Calculated properties

Q: What does HSE06, with r2SCAN's spin-orbit correction give for chalcopyrite zinc silicon diarsenide?
A: The calculated energy gap of the cell's light-absorbing material is 1.64 eV.
In experiments on ZnSiAs2 (I-42d), the band gap is 1.74 eV (experimental pseudodirect gap quoted from Landolt-Börnstein).

Q: What does HSE06, without spin-orbit coupling give for ScEr3S6 (space group P21/m, No. 11) (remark: 4f levels left out)?
A: The calculated energy gap of the cell's light-absorbing material is 1.82 eV.

Task: estimate the HSE06, without spin-orbit coupling result for PS2 (space group P21, No. 4).
Answer: calculated energy gap of the cell's light-absorbing material 2.37 eV

Q: What does HSE06, with r2SCAN's spin-orbit correction give for MgLiRbS2 (space group I-4m2, No. 119)?
A: The calculated energy gap of the cell's light-absorbing material is 4.22 eV.

Task: estimate the HSE06, with r2SCAN's spin-orbit correction and a shift set by hand result for Rb2GeS3 (space group C2/m, No. 12) (light: sun, lifetime: 1, gap: HSE06, bands: semilocal, electron mobility: 11, hole mobility: 7.3, shift: -0.09) (remark: with an input set by hand).
Answer: calculated energy gap of the cell's light-absorbing material 3.30 eV

Q: What does HSE06, with r2SCAN's spin-orbit correction give for zinc diselenide (space group P-421m, No. 113) (light: sun, lifetime: 1, gap: HSE06, bands: semilocal)?
A: The calculated energy gap of the cell's light-absorbing material is 1.85 eV.

Task: estimate the HSE06, with r2SCAN's spin-orbit correction result for barium orthoarsenate (space group R-3m, No. 166).
Answer: calculated energy gap of the cell's light-absorbing material 6.27 eV

Q: What does HSE06, with r2SCAN's spin-orbit correction give for MgHg2Cd2Te5 (space group I-4m2) (light: lamp, lifetime: 1, gap: HSE06, bands: semilocal)?
A: The calculated energy gap of the cell's light-absorbing material is 0.91 eV.

Q: What does HSE06, with r2SCAN's spin-orbit correction give for ZnBi2O5 (space group Pbca, No. 61)?
A: The calculated energy gap of the cell's light-absorbing material is 1.40 eV.

Task: estimate the G0W0@r2SCAN, with r2SCAN's spin-orbit correction result for Bi2Sr5Te2Se6 (space group P-3m1, No. 164) (light: sun, lifetime: 1, gap: G0W0, bands: semilocal).
Answer: calculated energy gap of the cell's light-absorbing material 0.69 eV

Q: What does HSE06, with r2SCAN's spin-orbit correction give for MgSiAsP (space group Cc, No. 9) (light: lamp, lifetime: 1, gap: HSE06, bands: semilocal)?
A: The calculated energy gap of the cell's light-absorbing material is 1.81 eV.

Task: estimate the HSE06, with r2SCAN's spin-orbit correction result for Cd5Te4Se (space group P3m1).
Answer: calculated energy gap of the cell's light-absorbing material 0.92 eV
Measurements on Cd5Te4Se (alloy, F-43m) find a band gap of 1.43 eV (photoluminescence).

Q: What does HSE06, with r2SCAN's spin-orbit correction give for ZnCd2S3 (space group Cmc21, No. 36) (light: lamp, lifetime: 1, gap: HSE06, bands: semilocal)?
A: The calculated energy gap of the cell's light-absorbing material is 2.49 eV.

Task: estimate the HSE06, with r2SCAN's spin-orbit correction result for chalcopyrite cadmium silicon diarsenide (space group I-42d, No. 122).
Answer: calculated energy gap of the cell's light-absorbing material 1.39 eV
When it is measured, the band gap is 1.55 eV (chalcopyrite, at Γ).

Q: What does HSE06, with r2SCAN's spin-orbit correction give for orthorhombic perovskite lanthanum gallium oxide?
A: The calculated energy gap of the cell's light-absorbing material is 5.42 eV.
As measured, LaGaO3 (Pnma) has a band gap of 4.4 eV.

Task: estimate the G0W0@r2SCAN, with r2SCAN's spin-orbit correction result for CdAlSbS (space group R3m) (light: sun, lifetime: 1, gap: G0W0, bands: semilocal).
Answer: calculated energy gap of the cell's light-absorbing material 1.12 eV

Q: What does HSE06, without spin-orbit coupling give for terbium sesquiselenide (space group Pnma, No. 62) (remark: 4f levels left out)?
A: The calculated energy gap of the cell's light-absorbing material is 0.77 eV.

Q: What does HSE06, with r2SCAN's spin-orbit correction give for Ge2SeS (space group Pmc21, No. 26)?
A: The calculated energy gap of the cell's light-absorbing material is 1.54 eV.
As measured, Ge2SeS (alloy, Pnma) has a band gap of 1.38 eV (polarised absorption and photoreflectance).

Q: What does HSE06, with r2SCAN's spin-orbit correction give for Y2Ba3O6 (space group I4/mmm, No. 139)?
A: The calculated energy gap of the cell's light-absorbing material is 3.99 eV.

Task: estimate the HSE06, with r2SCAN's spin-orbit correction result for HgMgS2 (space group Pmn21, No. 31).
Answer: calculated energy gap of the cell's light-absorbing material 1.87 eV

Task: estimate the HSE06, with r2SCAN's spin-orbit correction result for zirconium trisulphide (space group P21/m, No. 11).
Answer: calculated energy gap of the cell's light-absorbing material 1.97 eV
In the lab, ZrS3 (P21/m) shows an optical gap of 2.17 eV (monoclinic, single crystal, optical transmission).

Task: estimate the HSE06, with r2SCAN's spin-orbit correction result for Ag2I3Br (space group P21/m, No. 11).
Answer: calculated energy gap of the cell's light-absorbing material 1.25 eV

Task: estimate the HSE06, with r2SCAN's spin-orbit correction result for zinc-blende GeSi (space group F-43m) (light: lamp, lifetime: 3.6, gap: HSE06, bands: semilocal).
Answer: calculated energy gap of the cell's light-absorbing material 1.03 eV
In experiments on Si0.5Ge0.5 (alloy, amorphous), the optical gap is 1.45 eV (film, hydrogenated a-Si,Ge:H, about 50 at.% Ge, glow discharge, Tauc plot).

Q: What does HSE06, with r2SCAN's spin-orbit correction give for Sc2Se2S (space group C2/m, No. 12)?
A: The calculated energy gap of the cell's light-absorbing material is 1.43 eV.